DFT results

trigonal scandium molybdenum oxide (Sc2MoO6) [#150]
functional: G0W0 with the Bethe-Salpeter equation (from r2SCAN)
lowest direct exciton energy (G0W0+BSE): 3.25 eV
calculated electron–hole binding energy counted in the optical gap E_opt: 0.70 eV

monoclinic TlTeI3 [#14]
functional: r2SCAN+rVV10
volume per atom: 40.3 Å3/atom

orthorhombic cesium gold telluride (CsAuTe) [#51]
functional: r2SCAN+rVV10
net spin moment: 0.00 Bohr magnetons per atom

zincblende BeS [#216], temperature: 300
functional: HSE06 hybrid DFT
HSE06 lattice thermal conductivity κ_lat in the c direction at 300 K from the phonon Boltzmann equation: 168.62 W/(m K)

monoclinic Ta4CN [#12], wavelength: 633, thickness: 10
functional: r2SCAN meta-GGA
colour coordinate b*: 3
chroma: 3
solar absorptance of a flat surface: 43 %
T_vis (daylight, 10 nm thick film): 24 %
width of the photon-energy interval showing hyperbolic behaviour: 0.00 eV
reflectance difference between polarizations at 633 nm: 1 points

orthorhombic hafnium nickel nitride (Hf8Ni4N) [#74], (010) facet, no spin
functional: r2SCAN meta-GGA
surface energy σ: 2.27 J m-2

monoclinic cadmium phosphide (CdP4) [#14]
functional: HSE06 hybrid DFT
formation energy per atom: -0.13 eV atom⁻¹

hexagonal tantalum vanadium boride (TaVB4) [#191]
functional: a calculation of the electrons' pair interaction (RPA screening on LDA's bands, with Morel-Anderson retardation)
Morel–Anderson pseudopotential for 25 meV phonons: 0.11

Tm2O2S [P-3m1], (01-11) surface
functional: r2SCAN meta-GGA
remark: 4f levels left out
valence band maximum below the vacuum level: 5.47 eV

monoclinic calcium copper oxide (Ca4Cu2O7) [#14]
functional: r2SCAN+U
formation energy per atom: -2.27 eV atom⁻¹

antifluorite Rb2Te [Fm-3m]
functional: HSEsol
low-frequency dielectric constant: 5.6

tetragonal calcium ruthenium germanide (CaRu2Ge2) [#139]
functional: isotropic Eliashberg theory in r2SCAN
Tc (iso. Eliashberg, r2SCAN, incl. any SOC correction): 0.0 K

orthorhombic intermetallic Ni4CuAl3 [#65], spin-orbit: if heavy
functional: linear response in r2SCAN
electron-phonon coupling constant λ: 0.23

tetragonal hafnium cobalt silicide (HfCo2Si2) [#139]
functional: r2SCAN meta-GGA
calculated density: 8.96 g/cm^3
energy relative to competing phases: -11 meV per atom
E_coh: 5.72 eV atom⁻¹
density of states at the Fermi level: 0.40 per eV per atom

trigonal titanium oxide (TiO2) [#164]
functional: r2SCAN meta-GGA
net spin moment: 0.00 Bohr magnetons per atom

alpha-AuSe
functional: optB86b-vdW
volume per atom: 23.6 Å3/atom
observed: volume 23.11 Å³/atom (diffraction)

tetragonal BaH(OH) [#129]
functional: r2SCAN meta-GGA
bulk modulus: 47 GPa

AgCd2InS4 [Pmn21], temperature: 300
functional: HSE06 hybrid DFT
κph at 300 K along the most thermally conductive direction, from the BTE at the HSE06 level: 3.60 W/(m K)
κL,avg (300 K, isotopically pure, BTE, HSE06): 3.47 W/(m K)
proportion of heat-carrying phonon scattering due to 4-phonon interactions at 300 K (Peierls-Boltzmann equation, HSE06 hybrid functional): 29.7 %
Λ at κ_cum/κL = 0.5 (HSE06 phonon BTE, 300 K): 126.6 nm
a-axis lattice thermal conductivity at 300 K (BTE, HSE06): 3.40 W/(m K)
HSE06-BTE κl ∥ b at 300 K: 3.34 W/(m K)

monoclinic thulium molybdenum silicide (Tm2Mo3Si4) [#14], (100) facet
functional: r2SCAN meta-GGA
workfunction: 4.29 eV

hexagonal intermetallic Mg4Al3 [#191]
functional: r2SCAN with the coupling to phonons
electronic heat capacity coefficient calculated with r2SCAN, after any correction for spin-orbit interaction: 10.47 mJ/(mol K²)

orthorhombic lanthanum indium oxide (La3InO6) [#36]
functional: r2SCAN meta-GGA
formation energy per atom: -3.21 eV atom⁻¹

calcite-type MgCO3
functional: HSE06 hybrid DFT
calculated Eg^dir: 7.69 eV

rocksalt SrPo, temperature: 300, carriers: holes, doping: 19
functional: r2SCAN meta-GGA
AMSET hole mobility along the second-best axis at 300 K: 40 cm² V⁻¹ s⁻¹
ratio of POP to total scattering rate for holes in the pristine crystal at T = 300 K: 99 %
inverse hole lifetime due to polar phonons in the impurity-free crystal at 300 K: 103.8 per ps
AMSET-calculated mobility at 300 K for a hole concentration of 10¹⁹ cm⁻³: 109 cm² V⁻¹ s⁻¹
σ (p = 10¹⁹ cm⁻³, 300 K, AMSET): 175 S/cm
AMSET best-axis power factor S²σ at optimal hole doping at 300 K: 16.6 μW/(cm K²)

monoclinic Pd2AsTe [#14]
functional: r2SCAN meta-GGA
bulk modulus: 92 GPa